Formula; Space group; System; Functional; Remark; Highest Γ-point phonon frequency [cm⁻¹]; observed
NbMoN₂; P6̄m2, No. 187; external pressure of 7.5 GPa; MACE-MPA-0 (machine-learned potential); without LO-TO splitting; 573; -
CuAu-type In₀.₅Ga₀.₅As; -; [110] axis strained uniaxially by +3%; PET-OMat-S (machine-learned potential); without LO-TO splitting; 224; -
K₄SnTe₄; P4̄3m, No. 215; -; PBEsol; without LO-TO splitting; 183; -
ordered InP₀.₅As₀.₅; P4̄m2, No. 115; [001] axis strained uniaxially by +4.5%; PET-OMAD-S (machine-learned potential); without LO-TO splitting; 291; -
Ni₂OSe; R3̄m, No. 166; -; SevenNet-l3i5 (machine-learned potential); without LO-TO splitting; 331; -
stishovite (SiO₂); -; [110] axis strained uniaxially by +1.2%; PBE; without LO-TO splitting; 894; unstrained SiO2 (P42/mnm): highest zone-centre phonon 966.2 cm⁻¹ (Raman)
PrNi₂Sb₂; I4/mmm, No. 139; -; PET-OMat-S (machine-learned potential); "not the ground state; without LO-TO splitting"; 221; -
cubic BAs; -; -2.4% (001) biaxial strain; RPBE; without LO-TO splitting; 688; unstrained BAs (zinc blende, F-43m): highest zone-centre phonon 698 cm⁻¹ (single crystal, 294 K, Raman spectroscopy)
hexagonal WC; P6̄m2, No. 187; at the lattice parameters of WN; PBEsol; without LO-TO splitting; 631; -
Zr2Si2SO7; Cm; -; SevenNet-l3i5 (machine-learned potential); without LO-TO splitting; 964; -
ordered Hg₀.₅Zn₀.₅S₀.₈₇₅Se₀.₁₂₅; P3m1, No. 156; [0001] axis strained uniaxially by -3%; Stillinger-Weber (force field); without LO-TO splitting; 469; -
Pt₃Fe₂Ni; Pmm2, No. 25; -; MACE-MPA-0 (machine-learned potential); without LO-TO splitting; 210; -
rocksalt PbTe; Fm3̄m, No. 225; [001] axis strained uniaxially by -2.4%; GFN1-xTB (tight binding); without LO-TO splitting; 69; unstrained PbTe (Fm-3m): highest zone-centre phonon 31.7 cm⁻¹ (a transverse optical mode, at 300 K)
In₃AlGa₂P₆; P31m, No. 157; -; PBEsol; without LO-TO splitting; 409; -
Cs₂CdPbCl₆; Fm3̄m, No. 225; -; PET-MAD-S 1.6 (machine-learned potential); without LO-TO splitting; 284; -
chalcopyrite MgSiN2; I-42d; -; revPBE+D3; without LO-TO splitting; 875; MgSiN2 (wurtzite-derived orthorhombic, Pna21): highest zone-centre phonon 1026 cm⁻¹ (powder, Raman)
HfCrAs4; Cm; -; PET-OMat-S (machine-learned potential); without LO-TO splitting; 284; -
PbMg₂Se₃; P3̄m1, No. 164; -; PBE; without LO-TO splitting; 286; -
ordered In₀.₂₅Ga₀.₂₅Al₀.₅N; P4̄2m, No. 111; external pressure of 5 GPa; MACE-MPA-0+D3(BJ) (machine-learned potential); without LO-TO splitting; 706; -
ordered Ge₀.₇Sn₀.₃; Imm2, No. 44; -; GFN1-xTB (tight binding); without LO-TO splitting; 258; -
Cr₂Tl; I4/mmm, No. 139; -; PBE; without LO-TO splitting; 322; -
TaWMoP₃; P3m1, No. 156; -; PET-OMAD-S (machine-learned potential); without LO-TO splitting; 432; -
ordered Al₀.₂₅In₀.₇₅As; P4̄3m, No. 215; -; r2SCAN; without LO-TO splitting; 328; -
ordered Na₀.₇₅Li₀.₂₅Br; P4̄3m, No. 215; -; vdW-DF; without LO-TO splitting; 281; -
Bi₂Te₂Se; R3̄m, No. 166; -3% (0001) biaxial strain; GFN1-xTB (tight binding); without LO-TO splitting; 186; unstrained Bi2Te2Se (R-3m): highest zone-centre phonon 154.7 cm⁻¹ (4 K, Raman scattering)
MgZnO2; R3m; +0.8% biaxial strain in the (0001) plane; PBEsol; without LO-TO splitting; 536; -
Sb₂S₃; R3̄m, No. 166; -; PET-MAD-S 1.6+D3(BJ) (machine-learned potential); without LO-TO splitting; 293; -
BaSnO2Se; P4/mmm; -; MACE-MPA-0 (machine-learned potential); without LO-TO splitting; 321; -
HfZr₂N₃; P3̄m1, No. 164; -; SevenNet-l3i5 (machine-learned potential); without LO-TO splitting; 487; -
Sr₂TiSnO₆; P4/mmm, No. 123; at the lattice parameters of Ba₂TiSnO₆; rigid-ion Morse (force field); without LO-TO splitting; 723; -
VS₂; -; freestanding sheet, uniaxial strain of +1.5% in the sheet plane, transverse to the shortest primitive vector; SevenNet-0 (machine-learned potential); without LO-TO splitting; 344; -
Ge₂TiSnO₆; P4mm, No. 99; -; PBEsol; without LO-TO splitting; 868; -